Simulation summary

AlCdGaS4 (space group I-4) | r2SCANh | calculated smallest valence-to-conduction band separation at the same k-point 3.79 eV | D_calc 3.52 g/cm3
sodium cyanide (space group Imm2) | DFT-HSE06 | calculated bandgap energy 7.09 eV
strontium perchlorate (space group Fddd) | r2SCAN+rVV10 | formation energy -0.78 eV/atom; vs measured: Sr(ClO4)2 (phase not stated): formation enthalpy -772.8 kJ/mol, or -0.7281 eV/atom (298 K)
A15 GaNb3 (space group Pm-3n) | DFT-PBE | bulk modulus B_0 164 GPa; vs measured: bulk modulus 198 GPa (powder)
LiO2Rh (space group Fd-3m) | r2SCAN+rVV10 | average volume per atom 9.4 Å^3/atom
PaS3Tl (space group Pm-3m) | r2SCAN+rVV10 | D_calc 6.22 g/cm3 | energy relative to competing phases 25 meV atom⁻¹ | cohesive energy E_c 5.05 eV/atom
tricobalt tetraoxide (space group C2/m) | r2SCAN+U+rVV10 | formation energy -1.06 eV/atom; vs measured: Co3O4 (Fd-3m): formation enthalpy -910 kJ/mol (298.15 K, emf)
FFeO3Sr2 (space group P4/nmm) | r2SCAN+U+rVV10 | average volume per atom 13.9 Å^3/atom; vs measured: volume 13.95 Å³/atom (diffraction)